DFT results

Calculations on AlIn2N3 [Immm] with HSEsol yield a calculated smallest direct gap of 2.267 eV. Calculations on SiO2 [C2221] with PBE0@PBE yield a calculated smallest direct gap of 8.296 eV. Measurements on SiO2 (P42/mnm) find an optical gap of 8.75 eV (single crystal, 290 K, optical absorption threshold). Calculations on a 2D form of BP (boron monophosphide) with RPBE yield a calculated smallest direct gap of 0.950 eV. Calculations on a 2D form of ordered Zn0.5Hg0.5Br2 with HSE06@PBE yield a calculated smallest direct gap of 3.261 eV. Calculations on ordered In1.5Ga0.5O3 [R3] with r2SCAN yield a calculated smallest direct gap of 1.858 eV. With PBEsol, we obtain for Ga6PAs5 [P3m1] a calculated smallest direct gap of 0.586 eV. Calculations on Sn2SbTaO6 [Pmm2] with HSE06@PBE yield a calculated smallest direct gap of 1.996 eV. With HSE06@PBE, we obtain for Zn3S2Se [C222] a calculated smallest direct gap of 1.967 eV. Calculations on α-divanadium pentoxide [Pmmn] (ε_biax = -1.2% in the (001) plane) with MS2 yield a calculated smallest direct gap of 2.361 eV. Experimentally, unstrained V2O5 (Pmmn) has a smallest direct gap of 2.3 eV (powder, diffuse reflectance). With HSE06, we obtain for Ag2HfMoF12 [Cmmm] (remark: doubtful: the step to a band edge, which was taken from another method's bands, may not hold here) a calculated smallest direct gap of 0.762 eV. Calculations on Si2As2O [Cmc21] (ε_biax = -2.25% in the (100) plane) with HSE06@PBE yield a calculated smallest direct gap of 1.742 eV. With HSE06, we obtain for Y3InN4 [C2/m] a calculated smallest direct gap of 2.382 eV.